Computed values

formula  symmetry  case  experiment  method  remark  result
Ga<sub>2</sub>AsSb  P1, #1  Ge<sub>Sb</sub> defect (site 3 of 4), 1 of 8 replaced  undoped GaAs0.5Sb0.5 (alloy, F-43m): band gap 0.81 eV  r²SCAN  -  theoretical widest band gap in the vicinity of the Fermi level 0.363 eV; theoretical gap between the highest occupied and lowest unoccupied levels 0.000 eV
CuAs<sub>3</sub>O<sub>8</sub>  C2/m, #12  P<sub>As</sub> defect (6-fold site), 1 of 12 replaced  -  HSEsol  -  theoretical widest band gap in the vicinity of the Fermi level 1.306 eV; theoretical gap between the highest occupied and lowest unoccupied levels 1.306 eV
TiO2-II  Pbcn  -  TiO2 (Pbcn): band gap 3.18 eV (powder, nanostructure, valence-loss EELS and UV-VIS diffuse reflectance)  mBEEF  -  theoretical widest band gap in the vicinity of the Fermi level 3.118 eV; theoretical gap between the highest occupied and lowest unoccupied levels 3.118 eV
ZrSn2Se6  P-3m1  -  -  RS-DDH  -  theoretical widest band gap in the vicinity of the Fermi level 1.008 eV; theoretical gap between the highest occupied and lowest unoccupied levels 1.008 eV
KBaSb  P6<sub>3</sub>/mmc, #194  Ca<sub>Ba</sub> defect, 1 of 12 replaced  -  GGA-PBEsol  -  theoretical widest band gap in the vicinity of the Fermi level 0.245 eV; theoretical gap between the highest occupied and lowest unoccupied levels 0.245 eV
TeAsI  C2/m  Sb substituting for As, 1 in 12  -  r2SCAN+D4  -  theoretical widest band gap in the vicinity of the Fermi level 0.688 eV; theoretical gap between the highest occupied and lowest unoccupied levels 0.688 eV
FrKCl<sub>2</sub>  R-3m, #166  -  -  HSE  -  theoretical widest band gap in the vicinity of the Fermi level 5.775 eV; theoretical gap between the highest occupied and lowest unoccupied levels 5.775 eV
InGa<sub>3</sub>Al<sub>2</sub>Sb<sub>6</sub>  C2, #5  Ga<sub>Al</sub> (q = 0) defect (site 2 of 2), 36-atom supercell  -  evGW0@r2SCAN  -  theoretical widest band gap in the vicinity of the Fermi level 1.107 eV; theoretical gap between the highest occupied and lowest unoccupied levels 1.107 eV
Sr<sub>2</sub>ZnAsBi  P2<sub>1</sub>/m, #11  Zn<sub>Sr</sub> (q = 0) defect (3-fold site), 30-atom supercell  -  HSE  -  theoretical widest band gap in the vicinity of the Fermi level 0.679 eV; theoretical gap between the highest occupied and lowest unoccupied levels 0.679 eV
AlB2P3  Pmm2  Ga substituting for Al, 1 in 8  -  r2SCANh  doubtful: the cell isn't fully relaxed  theoretical widest band gap in the vicinity of the Fermi level 1.214 eV; theoretical gap between the highest occupied and lowest unoccupied levels 1.214 eV
CsBe2I5  C2  Br substituting for I (site 1 of 3), 1 in 20  -  HSE  -  theoretical widest band gap in the vicinity of the Fermi level 5.149 eV; theoretical gap between the highest occupied and lowest unoccupied levels 5.149 eV
BaN<sub>6</sub> (barium azide)  P2<sub>1</sub>/m, #11  Sr<sub>Ba</sub> defect, 1 of 4 replaced  -  HSE  -  theoretical widest band gap in the vicinity of the Fermi level 5.100 eV; theoretical gap between the highest occupied and lowest unoccupied levels 5.100 eV
tetragonal lead titanate  -  vanadium-for-Ti substitution, 1 of 8 replaced  -  r²SCAN  -  theoretical widest band gap in the vicinity of the Fermi level 1.239 eV; theoretical gap between the highest occupied and lowest unoccupied levels 1.239 eV
Zn<sub>2</sub>InAl<sub>3</sub>O<sub>8</sub>  R-3m, #166  -  -  r2SCAN+D4  -  theoretical widest band gap in the vicinity of the Fermi level 3.522 eV; theoretical gap between the highest occupied and lowest unoccupied levels 3.522 eV
wurtzite magnesium telluride  P6<sub>3</sub>mc, #186  Re<sub>Mg</sub> defect, 1 of 24 replaced  undoped MgTe (β, wurtzite, P63mc): band gap 3.49 eV (direct)  GGA-PBEsol  -  theoretical widest band gap in the vicinity of the Fermi level 0.764 eV; theoretical gap between the highest occupied and lowest unoccupied levels 0.764 eV
wolframite-type magnesium molybdate  -  -  MgMoO4 (C2/m): band gap 4.97 eV (single crystal, optical absorption edge)  DSH  -  theoretical widest band gap in the vicinity of the Fermi level 5.021 eV; theoretical gap between the highest occupied and lowest unoccupied levels 5.021 eV
Mg<sub>3</sub>V<sub>2</sub>O<sub>8</sub> (magnesium orthovanadate)  Cmce, #64  Se<sub>Mg</sub> defect (site 2 of 2), 1 of 6 replaced  undoped Mg3V2O8 (Cmce): optical gap 3.85 eV (fundamental absorption boundary, optical absorption)  r²SCAN  doubtful  theoretical widest band gap in the vicinity of the Fermi level 1.580 eV
chalcopyrite copper gallium telluride  I-42d, #122  Pb<sub>Cu</sub> defect, 1 of 8 replaced  undoped CuGaTe2 (chalcopyrite, I-42d): band gap 1.24 eV (direct)  HSE  -  theoretical widest band gap in the vicinity of the Fermi level 0.530 eV; theoretical gap between the highest occupied and lowest unoccupied levels 0.000 eV
Cd<sub>2</sub>Hg<sub>2</sub>Se<sub>3</sub>Te  P1, #1  v<sub>Se</sub> (q = 0) defect (site 3 of 3), 32-atom supercell  -  HSE  -  theoretical widest band gap in the vicinity of the Fermi level 1.273 eV; theoretical gap between the highest occupied and lowest unoccupied levels 1.273 eV
PrSF  P4/nmm  O substituting for F, 25% O  undoped PrSF (tetragonal, PbFCl type, P4/nmm): optical gap 2.6 eV (diffuse reflectance)  HSE  -  theoretical widest band gap in the vicinity of the Fermi level 1.740 eV; theoretical gap between the highest occupied and lowest unoccupied levels 0.000 eV
Mg<sub>3</sub>Cd<sub>3</sub>Zn<sub>2</sub>O<sub>8</sub>  C2/m, #12  v<sub>O</sub> (q = 0) defect (site 3 of 4), 32-atom supercell  -  HSE  -  theoretical widest band gap in the vicinity of the Fermi level 1.545 eV; theoretical gap between the highest occupied and lowest unoccupied levels 1.545 eV
Mg<sub>3</sub>CdO<sub>4</sub>  Pmn2<sub>1</sub>, #31  Sb<sub>Mg</sub> defect (site 1 of 2), 1 of 12 replaced  -  r2SCAN-L  -  theoretical widest band gap in the vicinity of the Fermi level 1.640 eV; theoretical gap between the highest occupied and lowest unoccupied levels 0.000 eV
LaOH  F-43m, #216  -  -  GGA-PBEsol  -  theoretical widest band gap in the vicinity of the Fermi level 3.409 eV; theoretical gap between the highest occupied and lowest unoccupied levels 3.409 eV
Ga6NP5  P3m1  -  -  HSE  -  theoretical widest band gap in the vicinity of the Fermi level 0.360 eV; theoretical gap between the highest occupied and lowest unoccupied levels 0.360 eV